Simulation summary

[PBEsol] rhombohedral MnCdTe2 (space group R3m, rhombohedral), non-spin-polarized: calculated band gap = 0.00 eV [expt.: MnCdTe2 (alloy, F-43m): band gap = 2.2 eV (293 K, optical absorption edge)]
[PBE0@PBE] orthorhombic CsHgSbSe3 (space group Cmc21, orthorhombic), (100) biaxial strain, ε∥ = +2%, ε⊥ = 0: calculated band gap = 2.27 eV [expt.: unstrained CsHgSbSe3 (orthorhombic): band gap = 1.65 eV]
[PBEsol] tetragonal TaGeSi (space group P4/mmm, tetragonal), with the lattice vectors of WGeSi: calculated band gap = 0.00 eV [expt.: unstrained TaGeSi (phase not stated): band gap = 0 eV (metallic, no gap)]
[PBEsol] cubic Ni3Si (space group Pm-3m, cubic), +1% equibiaxial strain in (001): calculated band gap = 0.00 eV [expt.: unstrained Ni3Si (Pm-3m): band gap = 0 eV (metallic, no gap)]
[LDA] trigonal KAgBr2 (space group P-3m1, trigonal), +1.5% equibiaxial strain in (0001): calculated band gap = 1.99 eV
[HSEsol] KI, ultrathin sheet, with the lattice vectors of TlI: calculated band gap = 5.11 eV
[PBE] AlIn2GaN4 (space group Cm), +0.75% shear strain between [010] and [100]: calculated band gap = 0.72 eV
[WC] orthorhombic MgMnSeTe (space group Pmm2, orthorhombic): calculated band gap = 1.50 eV
[HSE06@PBE] Mg2SiGeN4 (space group Pc), -0.75% biaxial strain in the (010) plane: calculated band gap = 4.90 eV
[PBE0@PBE] Hf2SiN4 (space group R3m): calculated band gap = 1.65 eV
[GW (G0W0@LDA)] zinc-blende ZnS (space group F-43m), +2% biaxial strain in the (001) plane: calculated band gap = 3.21 eV [expt.: unstrained ZnS (β, F-43m): band gap = 3.54 eV (300 K)]
[r2SCAN+rVV10] rhombohedral GaBAsSb (space group R3m, rhombohedral), with the lattice vectors of GaBPSb: calculated band gap = 0.00 eV
[HSE06@PBE] orthorhombic AlB3N2As2 (space group Pmm2, orthorhombic) (remark: doubtful: the step to a band edge, which was taken from another method's bands, may not hold here): calculated band gap = 1.06 eV
[GW (G0W0@PBE)] tetragonal Al3PAs2 (space group I-4m2, tetragonal): calculated band gap = 2.09 eV
[PBE] rhombohedral Hf2NbCr2N5 (space group R3m, rhombohedral): calculated band gap = 0.00 eV
[optB88-vdW] hexagonal ordered Si0.5Sn0.5 (space group P63mc, hexagonal), -0.5% equibiaxial strain in (0001) (remark: doubtful: the gap is so narrow that the bands may be crossed or inverted): calculated band gap = 0.11 eV